Calculated properties

trigonal ScInAl2N4 (P3m1) by PBEsol => effective mass of electrons 0.28 m0
C8H18N4O6 (P21/c), at 2 GPa by rVV10 => theoretical direct band gap 3.432 eV
trigonal CsMoSO6 (P312) by LAK => theoretical VBM–CBM gap 0.8 eV
trigonal Sn5Pb4Si3 (P3m1) by PBEsol => atomic volume 33 Å³/atom
monoclinic K2Cd2STeSe (Cm), (001)-plane biaxial strain: +1.5%, cell clamped out of plane by r²SCAN => theoretical direct band gap 1.773 eV
tetragonal Ge7Si (P-4m2), +2% [100] uniaxial strain by r²SCAN => strain-induced change in total energy 3.606 meV/atom, longitudinal stress in uniaxial tension (+) or compression (−) 2.957 GPa
orthorhombic Rb2SiSb2 (Ibam) by DD-r²SCANH => theoretical VBM–CBM gap 1.5 eV
Ta5W4Mo (P4/mmm) by PBEsol => electronic DOS in a window of about ±0.2 eV centered on the Fermi energy 0.680 states/eV per atom, isotropic shear modulus μ (Hill approximation) 81.75 GPa, Hill-averaged Young's modulus 222.0 GPa, single-crystal elastic constant C11 385.9 GPa, single-crystal elastic constant C12 194.2 GPa, single-crystal elastic constant C13 199.6 GPa
orthorhombic CO2 (carbon dioxide) (Pbcn) by r²SCAN+D3(BJ) (remark: without LO-TO splitting) => top zone-centre optical mode 2403 cm^-1 [measured: CO2 (alpha-CO2 (cubic), Pa-3): highest zone-centre phonon = 2344 cm⁻¹ (film, 65 K, infrared transmission spectroscopy)]
orthorhombic Mn3AlB4 (Pmmm), under biaxial strain of +2% in the (001) plane by SevenNet-l3i5 (machine-learned potential) (remark: doubtful: it relaxed to a cell whose proportions differ from the given one's by over 8%) => strain-induced change in total energy 7.936 meV/atom, average in-plane stress (tensile positive) 7.283 GPa
zircon-type lutetium orthovanadate (I41/amd), -1% [110] uniaxial strain by HLE16 => effective mass of electrons 1.62 m0
hexagonal Ni7Si (P-6m2) by LDA => heat of formation -0.2 eV/atom